CaLu2O4 (Pnma) by r2SCAN+rVV10 -> atomic volume 13.0 Å^3/atom [experimental value: volume = 13.29 Å³/atom (diffraction)]
BaNiRuAs2 (P4/nmm) by r2SCAN+rVV10 -> atomic volume 20.5 Å^3/atom
RbAlMo2O8 (P-3) by r2SCAN -> atomic volume 16.5 Å^3/atom
TiNb2SnH2 (Ama2) by r2SCAN+rVV10 -> atomic volume 12.9 Å^3/atom
RhPd8B (P-31m) by r2SCAN -> atomic volume 14.2 Å^3/atom
Zr3N3Br2Cl (C2/m) by r2SCAN+rVV10 -> atomic volume 18.4 Å^3/atom
LaNdThAl6 (P-3m1) by r2SCAN -> atomic volume 21.9 Å^3/atom
CaPtGe (Pnma) by r2SCAN -> atomic volume 19.6 Å^3/atom [experimental value: volume = 19.59 Å³/atom (diffraction)]
CsLi2Pt6 (P-62m) by PBE -> atomic volume 22.1 Å^3/atom
ThRu2P2 (I4/mmm) by r2SCAN+rVV10 -> atomic volume 16.7 Å^3/atom
cesium calcium phosphate (P63) by r2SCAN+rVV10 -> atomic volume 18.8 Å^3/atom
HfTaSe4 (C2/m) by r2SCAN+rVV10 -> atomic volume 23.5 Å^3/atom
ZrCu2 (I4/mmm) by r2SCAN -> atomic volume 15.2 Å^3/atom
TlScS2 (P-3m1) by r2SCAN+rVV10 -> atomic volume 23.1 Å^3/atom
TmPtIn (P-62m) by r2SCAN -> atomic volume 21.0 Å^3/atom
TlGaF4 (Cmcm) by r2SCAN+rVV10 -> atomic volume 14.3 Å^3/atom
ThIrIn (P-62m) by r2SCAN -> atomic volume 22.7 Å^3/atom
LiHf4IrBi2 (I4/mcm), nonmagnetic calculation by r2SCAN -> atomic volume 21.1 Å^3/atom
MgInBr3 (Pnma) by HSE06 -> atomic volume 30.5 Å^3/atom [experimental value: volume = 28.69 Å³/atom (diffraction)]
Rb3Cd2Br2F5 (I4/mmm) by PBEsol -> atomic volume 21.5 Å^3/atom
rubidium oxide (P-3m1) by HSE06+D3 -> atomic volume 26.1 Å^3/atom [experimental value: Rb2O (Fm-3m): volume = 25.52 Å³/atom (diffraction)]
α-zirconium nitride chloride by HSE06+D3 -> atomic volume 18.9 Å^3/atom [experimental value: ZrNCl (R-3m): volume = 17.29 Å³/atom (diffraction)]
Zr2Sn (I4/mmm) by r2SCAN -> atomic volume 22.8 Å^3/atom
LuOs2BC (Cmcm) by r2SCAN -> atomic volume 13.1 Å^3/atom